DFT results

Compound	Symmetry	Case	Functional	Result	measured
CoScZr$_{2}$	Pnma, no. 62	(012)-oriented surface, ISPIN = 1	r2SCAN meta-GGA	E$_{surf}$ 1.68 J/m^2	-
Ag$_{2}$AlInSe$_{4}$	I$\bar{4}$, no. 82	-	r2SCAN+rVV10	mass per unit volume 5.39 g/cm3; decomposition energy (negative if stable) 1 meV/atom; cohesive energy 3.54 eV per atom	-
PSY	Pnma, no. 62	(100)-oriented surface	r2SCAN meta-GGA	r²SCAN adsorption energy of NH$_{3}$ -1.11 eV	-
beta-Ga2O3	C2/m	Mg on Ga's site	the study of a defect (r2SCAN, along one configuration coordinate)	full width at half maximum of the defect emission at 300 K 0.65 eV; defect Huang-Rhys factor S 20.3	-
MgCuO2	Cmme	-	r2SCAN+rVV10	heat of formation -1.88 eV per atom	-
Hf3AlC	Cmcm	(100) surface, slab: large	r2SCAN meta-GGA	DFT-r2SCAN adsorption energy of atomic hydrogen -1.089 eV	-
Sb$_{4}$Sc$_{5}$Te	I4/m, no. 87	-	r2SCAN+rVV10	magnetic moment 0.00 μB per atom	-
BBe$_{3}$Nb$_{3}$	Cmcm, no. 63	-	r2SCAN meta-GGA	K$_{0}$ 191 GPa	-
Nb$_{2}$Ta$_{4}$W$_{3}$	I4/mmm, no. 139	(107)-oriented surface	r2SCAN meta-GGA	vacuum work function 4.47 eV	-
Ag2HgSiSe3S	Cm	-	G0W0 from r2SCAN (with r2SCAN's spin-orbit coupling added)	calculated direct bandgap E$_{g}$,dir (G0W0 with SOC) 1.33 eV; calculated energy of the minimum direct gap above E$_{g}$ in G₀W₀ with SO coupling 0.05 eV	-
Ca$_{2}$S$_{3}$Zn	Cc, no. 9	-	r2SCAN+rVV10	mass per unit volume 3.12 g/cm3; decomposition energy (negative if stable) 128 meV/atom; cohesive energy 4.40 eV per atom	-
Ga$_{2}$O$_{4}$Pb	Ama2, no. 40	-	HSE06 hybrid DFT	mean atomic volume 15.4 A^3/atom	volume = 15.07 Å³/atom (diffraction)
CoO$_{3}$Te	Pnma, no. 62	neutral oxygen monovacancy (V$_\text{O}$)	r2SCAN meta-GGA	vacancy-induced Δμ$_{tot}$ 0.00 μB	-
shandite-type Pb$_{2}$Pd$_{3}$Se$_{2}$	-	-	r2SCAN meta-GGA	magnetic moment 0.00 μB per atom	-
NiO$_{6}$Pt$_{3}$	Cmmm, no. 65	-	r2SCAN+U+rVV10	magnetic moment 0.00 μB per atom	-
B$_{8}$O$_{23}$Sb$_{8}$SeSr$_{24}$	Amm2, no. 38	-	r2SCANh	calculated bandgap energy 2.97 eV	-
N$_{3}$ScTi$_{2}$	Immm, no. 71	wavelength: 633, thickness: 10	r2SCAN meta-GGA	red–green coordinate a* 37; b* 33; CIE 1976 a,b chroma 50; flat-surface solar absorptance 35 %; visible light transmittance of a film 10 nm thick 81 %; spectral bandwidth of optical hyperbolicity 0.00 eV	-
CuGaHg$_{2}$S$_{4}$	Pmn2$_{1}$, no. 31	-	r2SCAN meta-GGA	heat of formation -0.45 eV per atom	-
O$_{4}$SrTe	Pbcn, no. 60	-	r2SCAN meta-GGA	mass per unit volume 5.01 g/cm3; decomposition energy (negative if stable) -112 meV/atom; cohesive energy 4.53 eV per atom	-
CaCl2-type O$_{2}$Pt	-	-	r2SCAN meta-GGA	calculated smallest direct gap 1.09 eV	-
Al$_{2}$CaPt	Cmcm, no. 63	neutral aluminum monovacancy (V$_\text{Al}$)	r2SCAN meta-GGA	vacancy-induced Δμ$_{tot}$ 0.00 μB	-
Ni$_{7}$O$_{12}$Y	Im$\bar{3}$, no. 204	-	r2SCAN meta-GGA	calculated bandgap energy 0.00 eV	-
Cl$_{3}$LiSn	R3c, no. 161	-	r2SCAN+rVV10	mass per unit volume 3.17 g/cm3; decomposition energy (negative if stable) 19 meV/atom; cohesive energy 3.37 eV per atom	-
Ba$_{2}$LiN$_{4}$Re	P2$_{1}$/m, no. 11	-	r2SCAN meta-GGA	heat of formation -1.00 eV per atom	-